We ran RPA on hexagonal WC (space group P-6m2) (on the r2SCAN structure) and found that its formation energy is -0.23 eV per atom. In experiments on it, the formation enthalpy is -38 kJ/mol (298 K).
When Ag (space group No. 225) is calculated with r2SCAN+D3, the longitudinal speed of sound is 3.85 km/s, the transverse speed of sound is 1.76 km/s and the Debye temperature is 227 K. In the lab, Ag (Fm-3m) shows a longitudinal speed of sound of 3.65 km/s (polycrystal, 295 K), a transverse speed of sound of 1.61 km/s (isotropic) and a Debye temperature of 220 K (approximate value).
When Gd4GaSbS9 (space group Aea2) is calculated with vdW-DF3-opt2, the formation energy is -1.67 eV per atom.
We ran vdW-DF-cx on SmScO3 (space group Pnma) and found that its isotropic shear modulus is 87.0 GPa, its isotropic Young's modulus is 224 GPa, its isotropic Poisson's ratio is 0.287, its elastic constant C11 is 305 GPa, its elastic constant C12 is 119 GPa and its elastic constant C13 is 133 GPa.
We ran PBE0 on bixbyite In₂O₃ and found that its formation energy is -1.66 eV per atom. When it is measured, the formation enthalpy is -930.9 kJ/mol, or -1.93 eV/atom (298 K).
When CrSb₂ (space group No. 58) is calculated with r2SCAN meta-GGA, the lattice constant a is 6.081 Å, the lattice constant b is 6.955 Å and the lattice constant c is 3.329 Å. In the lab, it shows a = 6.027, b = 6.874, c = 3.272 Å (diffraction, on the paper's own axes).
When gamma-CuI (space group F-43m) is calculated with vdW-DF2, the elastic constant C33 is 38.8 GPa, the elastic constant C44 is 16.3 GPa and the elastic constant C66 is 16.3 GPa. Measurements on it find a C44 of 18.2 GPa (sphalerite).
We ran LAK on rhombohedral BiI₃ and found that its formation energy is -0.46 eV per atom. When it is measured, the formation enthalpy is -150.7 kJ/mol (298 K).
We ran r2SCAN+D4 on Ca2Fe2O5 (space group Pnma) and found that its formation energy is -2.45 eV per atom. As measured, Ca2Fe2O5 (Pnma) has a formation enthalpy of -511.3 kcal/mol (298 K).
When LiIO₃ (space group No. 173) is calculated with r2SCAN meta-GGA (remark: of the electrons alone, at long wavelengths), the birefringence is 0.133. In experiments on it, the size of the birefringence is 0.15 (α, single crystal, approximate, no - ne).
We ran DFT-LDA on L12 LuPt₃ (space group No. 221) and found that its formation energy is -1.08 eV per atom.
We ran r2SCAN+D4 on CuSe₃Br (space group No. 53) and found that its formation energy is -0.18 eV per atom.
We ran TASK on zinc-blende GaSb (space group No. 216) (after r2SCAN+rVV10 structural relaxation) and found that its computed band gap is 0.88 eV. Experimentally, GaSb (F-43m) has a band gap of 0.7 eV (ZnS type, 298 K).
When Nb₂CAs MAX phase is calculated with revTPSS, the lattice constant a is 3.311 Å and the lattice constant c is 11.934 Å. Experimentally, it has a = 3.31, c = 11.9 Å (MAX phase).
We ran MS2 on Ba₂BiInSe₅ (space group No. 36) and found that its volume is 30.6 Å³ per atom. Experiment gives it a volume of 30.29 Å³/atom (293 K, diffraction).
When hcp Tm (space group P63/mmc) is calculated with OFR2 (remark: 4f moments left out), the magnetic moment is 0.00 μB per atom. In experiments on Tm (P63/mmc), the saturation moment per atom is 7.14 μB (extrapolated to 0 K).
We ran r2SCAN meta-GGA on ZB InP and found that its cohesive energy is 3.27 eV per atom. Experimentally, InP (F-43m) has a cohesive energy of 159 kcal/mol (zincblende).
We ran r2SCAN0 on cotunnite-type ThS₂ and found that its volume is 22.5 Å³ per atom. Measurements on it find a volume of 22.29 Å³/atom (diffraction).
We ran PBE+D3 on Tl₂CeP₂S₇ (space group No. 14) (remark: D3 may have made this false) and found that its magnetic moment is 0.04 μB per atom.
We ran r2SCAN+rVV10 on CuV₂S₄ (space group No. 227) and found that its lattice constant a is 9.822 Å. Measurements on it find a = 9.824 Å (spinel).
We ran BLYP on L12 CrPt₃ and found that its lattice constant a is 3.989 Å. Experimentally, it has a = 3.873 Å (diffraction).
We ran DFT (PBEsol) on zinc-blende AgI and found that its volume is 33.6 Å³ per atom. Experimentally, it has a volume of 34.31 Å³/atom (diffraction).
We ran r2SCAN+rVV10 on rock-salt MgO and found that its volume is 9.2 Å³ per atom. When MgO (Fm-3m) is measured, the volume is 9.34 Å³/atom (diffraction).
We ran HSE06 hybrid DFT on CsB₃O₅ (space group No. 19) and found that its volume is 14.0 Å³ per atom. Experiment gives it a volume of 13.35 Å³/atom (diffraction).
When CsErZnSe₃ (space group No. 63) is calculated with HSE06 hybrid DFT (remark: 4f levels left out), the computed band gap is 3.15 eV. Experimentally, it has an optical gap of 2.56 eV (for the face normal to the 10.9 Å axis, at an unstated temperature, by optical absorption, on a single crystal).
We ran HSEsol on corundum-type Mg₄Ta₂O₉ and found that its electronic permittivity is 3.49.
We ran B3LYP on spinel MnFe2O4 (space group Fd-3m) and found that its spin moment of Mn is 3.92 μB and its spin moment of Fe is 3.97 μB. In the lab, it shows an ordered moment of 4.6 μB (spinel, powder, for Mn, 4.2 K, mean over tetrahedral A site, about 81% Mn, rest Fe, neutron diffraction) and an ordered moment of 4.6 μB (spinel, for Fe, 4.2 K, octahedral B-site average, about 90% Fe, rest Mn, neutron diffraction).
We ran G0W0 and the Wannier-Mott model, for the lowest exciton, which may be dark or indirect on InAlP₂ (space group No. 122) (single point on the r2SCAN geometry) (remark: with the binding by the Wannier–Mott model) and found that its computed optical gap is 2.53 eV. In the lab, Al0.5In0.5P (alloy, F-43m) shows a smallest direct gap of 2.61 eV (film, 6e+17 carriers per cm³, p-type cladding layer in laser structure, photoreflectance).
When B20 RuGe is calculated with AM05, the formation energy is -0.32 eV per atom.
We ran r2SCAN, corrected for spin-orbit coupling on alpha-Li2IrO3 (space group C2/m) and found that its formation energy is -1.56 eV per atom.
When rock-salt NaBr (space group Fm-3m) is calculated with r2SCAN+D3, the longitudinal speed of sound is 3.63 km/s, the transverse speed of sound is 2.10 km/s and the Debye temperature is 233 K. Experimentally, NaBr (Fm-3m) has a longitudinal speed of sound of 3.357 km/s (rock salt, 298 K, Hill average of single-crystal elastic constants, ultrasonic pulse), a transverse speed of sound of 1.928 km/s (rock salt, 298 K, Hill average of single-crystal elastic constants, ultrasonic pulse) and a Debye temperature of 225 K (measured at about half the Debye temperature).
When olivine-type BeAl₂O₄ is calculated with HSE06 hybrid DFT, the bulk modulus is 238 GPa. Experiment gives BeAl2O4 (Pnma) a bulk modulus of 242 GPa (high-pressure X-ray diffraction).